DFT results

crystal & space group & system & experiment & theory & remark & result \\
\hline
orthorhombic CuGaCd & Pmmm & -0.75% isotropic strain within the (001) plane & - & DFT-PBEsol & - & density of states within about 0.2 eV of the Fermi energy 0.306 states/eV per atom; ⟨vF⟩ 10.55 10⁵ m/s; strain energy per atom 2.062 meV per atom \\
trigonal In3ScAl2N6 & P31m & -1.6% strain applied along the [11-20] axis & - & AM05 & - & conduction-band effective mass 0.19 m_0 \\
rhombohedral MgHgSe2 & R3m & -0.8% isotropic strain within the (0001) plane & - & MACE-MPA-0 (machine-learned potential) & without LO-TO splitting & highest-frequency Γ mode without LO–TO splitting 264 1/cm \\
rhombohedral ReSTe & R3m & - & - & PBE+D3(BJ) & - & density of states within about 0.2 eV of the Fermi energy 0.809 states/eV per atom; ⟨vF⟩ 2.924 10⁵ m/s \\
α-PbO & P4/nmm & -1% biaxial strain in the (001) plane & - & DFT (LDA) & - & strain energy per atom 1.636 meV per atom; average in-plane stress (tensile positive) -1.352 GPa \\
monoclinic Fe7Co & C2/m & - & - & EAM (force field) & - & Hill shear modulus 78.15 GPa; polycrystalline Young's modulus (Hill) 204.1 GPa; Poisson's ratio from the Hill-averaged bulk and shear moduli 0.306; speed of sound (longitudinal, polycrystalline) 5.902 km s⁻¹; transverse acoustic velocity vT in polycrystalline form 3.122 km s⁻¹; Debye temperature derived from elastic moduli 458.4 K \\
monoclinic IrPdNi2Si4 & Pm & - & - & SevenNet-0 (machine-learned potential) & - & volume 13.6 Å³ per atom \\
WSe2 & - & 2D sheet, at the lattice parameters of WS2 & - & PET-OMAD-S (machine-learned potential) & without LO-TO splitting & highest-frequency Γ mode without LO–TO splitting 313 1/cm \\
cubic IrAu & Pm-3m & - & - & MACE-MPA-0 (machine-learned potential) & - & volume 16.3 Å³ per atom \\
trigonal InGaSb2 & P3m1 & - & - & DFT-PBE & - & formation energy -0.10 eV per atom \\
AgP2BiSe6 & - & 2D sheet, strained +1.5% along both in-plane axes & - & DFT-PBE & - & conduction-band effective mass 0.22 m_0 \\
NbWReS6 & - & 2D sheet, +1% in-plane uniaxial strain perpendicular to the shortest lattice vector & - & DFT-PBE & - & electron affinity (EA) 4.45 eV \\
GeSiN2O & Cc & -3% biaxial strain in the (010) plane & - & PET-OMAD-S (machine-learned potential) & - & strain energy per atom 18.13 meV per atom; average in-plane stress (tensile positive) -7.564 GPa \\
ScAlGaN3 & C2/c & - & - & PET-MAD-S 1.6 (machine-learned potential) & - & minimum optical phonon frequency ω_min at the Γ point (imaginary modes negative) 148.1 1/cm \\
rhombohedral AgBiO2 & R-3m & - & - & vdW-DF-cx & - & volume 15.3 Å³ per atom \\
Li2La & Fd-3m & - & - & SevenNet-l3i5 (machine-learned potential) & - & minimum optical phonon frequency ω_min at the Γ point (imaginary modes negative) 32.26 1/cm \\
GaAs & - & +1% isotropic strain within the (110) plane & - & GFN1-xTB (tight binding) & - & strain energy per atom 1.637 meV per atom; average in-plane stress (tensile positive) 1.083 GPa \\
matlockite PbFCl & - & at p = 6 GPa & PbFCl (P4/nmm) at ambient pressure: volume 20.31 Å³/atom (diffraction) & DFT-PBEsol & - & volume 18.2 Å³ per atom \\
monoclinic CaCdCl4 & P2/m & - & - & PBE+D3(BJ) & - & mass density 3.099 g/cc; mean nearest-neighbour distance 2.676 Å; length of lattice vector a 5.826 Å; unit-cell edge length b 3.963 Å; unit-cell parameter c 6.830 Å; conventional unit cell angle β 90.29 ° \\
orthorhombic Mn2AlGa2 & Cmmm & - & - & DFT-PBE & - & density of states within about 0.2 eV of the Fermi energy 0.586 states/eV per atom; spin polarization near the Fermi level -24.72 %; largest local spin magnetic moment μ_spin 2.756 μB \\
monoclinic Sc8AlInN10 & P2/m & +4.5% isotropic strain within the (001) plane & - & GLLB-SC & - & calculated E_gap 1.55 eV \\
B2AsSb & P3m1 & - & - & SevenNet-0 (machine-learned potential) & - & formation energy 0.18 eV per atom \\
rock-salt TiC & Fm-3m & - & bulk modulus 242 GPa (rock-salt) & DFT-PBE & - & bulk elastic modulus 250 GPa \\
Hf2TiMoSi4 & Pm & +1% biaxial strain in the (001) plane & - & DFT-PBE & - & volume 16.0 Å³ per atom \\
trigonal Ga5Al3N8 & P3m1 & +1% strain applied along the [1-100] axis & - & HSE06@PBE & - & calculated E_gap 3.72 eV \\
MnBi2S4 & R-3m & - & - & TPSS & - & mh* (harmonic average over directions) 0.485 m_0; largest local spin magnetic moment μ_spin 4.355 μB \\
CaMgHfGe2 & Cmmm & +2% biaxial strain in the (001) plane & - & DFT-PBEsol & - & calculated E_gap 0.00 eV \\
Ga2NP & P3m1 & +2.4% uniaxial strain along [0001] & - & DFT-r2SCAN & - & length of lattice vector a 3.498 Å; unit-cell parameter c 5.976 Å; mass density 4.837 g/cc; mean nearest-neighbour distance 2.080 Å; minimum distance from N to its nearest neighbors 1.980 Å; longest center-to-vertex distance in the N coordination polyhedron 2.102 Å \\
Ta2NbMoP4 & Pm & - & - & DFT-PBEsol & - & density of states within about 0.2 eV of the Fermi energy 0.327 states/eV per atom \\
orthorhombic Co2PtSi6 & Immm & - & - & DFT-PBE & doubtful: it includes the strain energy of another functional's geometry & formation energy -0.45 eV per atom \\
rutile-type ZrO2 & P42/mnm & - & ZrO2 (monoclinic, P21/c): formation enthalpy -1100.6 kJ/mol, or -3.8023 eV/atom (298 K) & DFT-r2SCAN & doubtful: it includes the strain energy of another functional's geometry & formation energy -3.74 eV per atom \\
hexagonal NbAl & P-6m2 & - & - & DFT-PBE & - & density of states within about 0.2 eV of the Fermi energy 0.685 states/eV per atom; ⟨vF⟩ 4.784 10⁵ m/s \\